compound; space group; measured; theory; remark; atomic volume [Å3/atom]
LiZnCl₃; #36; -; DFT (LDA); -; 19.9
YCu₂Si₂; #69; -; HSE12s; -; 15.8
LaPd4Sn2; I4/mcm; -; DFT (r2SCAN); -; 20.0
K₂CdSiTe₄; #121; -; PET-OMAD-S (machine-learned potential); -; 31.8
AgCdGaTeSe₂; #9; -; DFT-PBEsol; -; 27.4
barium hexafluorohafnate; #67; -; hybrid DFT (HSE06); doubtful: two programs disagree under PBEsol; 14.9
Mo3S5Te; Cm; -; MACE-MPA-0+D3(BJ) (machine-learned potential); -; 19.0
delafossite PdCoO₂; #166; -; DFT (r2SCAN); -; 10.3
InGaAl₆P₄As₄; #44; -; hybrid DFT (HSE06); -; 22.2
Sr₂PtAuAl₁₂; #139; -; DFT (LDA); -; 19.5
HfZr₃O₈; #6; -; DFT-PBEsol; -; 9.9
BaSr₃Rh₄Co₄Sn₈; #107; -; r2SCAN+rVV10; -; 21.1
macedonite (PTO); -; volume = 12.68 Å³/atom (298 K, diffraction); DFT-PBEsol; -; 12.6
epsilon1-copper germanide; -; -; DFT-PBEsol; -; 12.2
PtAgBi₂; #164; -; r2SCAN+SOC; -; 24.6
zinc silicon phosphide; #43; -; DFT (r2SCAN); -; 18.9
tetragonal H₄NBr; -; volume = 11.70 Å³/atom (diffraction); HSE06+D3; -; 11.2
Mg₃NiO₄; #65; -; rigid-ion Morse (force field); -; 9.4
PbHgSn₂Se₄; #66; -; DFT (r2SCAN); -; 26.9
Zn₂PCl; #122; -; PBE0-1/3; -; 22.4
Zr₂Ti₂C₃; #12; -; PET-OMat-S (machine-learned potential); -; 13.4
Ba₂ZrSnO₆; #225; -; CHGNet 0.3.0 (machine-learned potential); -; 15.0
Cu₃AuIn₈; #89; -; DFT (r2SCAN); -; 20.2
W₂Sn₂Te₃S₅; #1; -; r2SCAN+rVV10; doubtful: the cells may differ in a second way, such as a distortion that only some of them made, so their differences needn't come from the stated change; 24.6